Calculated properties

NaSr₂LiCl₆ (space group #146); PBEsol; volume: 26.1 Å³/atom
Heusler NbNi₂Ga (space group #225); MS-B86bl; volume: 13.0 Å³/atom
AlHfPtPd (space group #216); r2SCAN+D3(BJ)-ATM; volume: 16.2 Å³/atom
RbBe₃ZnPAs₂ (space group #25); mBEEF; volume: 18.7 Å³/atom
Ba₂Al₃Si (space group #187); optPBE-vdW; volume: 29.8 Å³/atom
CsRbK₂BeAs₂ (space group #160); TM; volume: 36.8 Å³/atom
Nb₂CdCl₆ (space group #12); HSE06+D3(BJ); volume: 20.7 Å³/atom
RbKInF5 (space group Pmmm); PBEsol; volume: 20.4 Å³/atom
Ca₂Co₄B₄ON (space group #65), uniaxially strained by +1.2% along [100]; r2SCAN+rVV10; volume: 10.2 Å³/atom
3R-tungsten disulfide (space group #160), uniaxially strained by +1.2% along [11̄00]; r2SCAN+D3(BJ); volume: 18.1 Å³/atom; vs lab value: unstrained WS2 (R3m): volume = 17.74 Å³/atom (diffraction)
Li₂CdI₄ (space group #111); PBEsol; volume: 35.4 Å³/atom
K₂YO₆I (space group #225), (001) biaxial strain, ε = +2%; r2SCAN; volume: 14.4 Å³/atom
SrIrFeB₂ (space group #119); HISS (remark: doubtful); volume: 16.7 Å³/atom
In2Se (space group P-3m1); HSEsol+SOC; volume: 26.6 Å³/atom
CsY₂TlSe₄ (space group #187); r2SCAN; volume: 30.8 Å³/atom
InGa₇Se₆S₂ (space group #156), uniaxially strained by +2% along [112̄0]; r2SCAN+D3(BJ)-ATM; volume: 24.8 Å³/atom
Ta₃Rh₅ (space group #65), (001) biaxial strain, ε = +0.8%; HSE06; volume: 15.2 Å³/atom
NbMo₃ (space group #123); PET-MAD-S 1.6 (machine-learned potential); volume: 16.2 Å³/atom
MnFeAuC (space group P2/m); HSE12 (remark: doubtful); volume: 13.1 Å³/atom
Cd2SnSiBi4 (space group I-4); r2SCAN; volume: 35.9 Å³/atom
Cd₄HgS₄Se (space group #160); r2SCAN; volume: 26.2 Å³/atom
Ti₆SiSn₂ (space group #189); r2SCAN+SOC; volume: 17.9 Å³/atom
Mn₃Co₄Si (space group #139); PBEsol; volume: 10.9 Å³/atom
BaCu₂Al (space group #166), uniaxially strained by +2.25% along [0001]; HSEsol; volume: 23.2 Å³/atom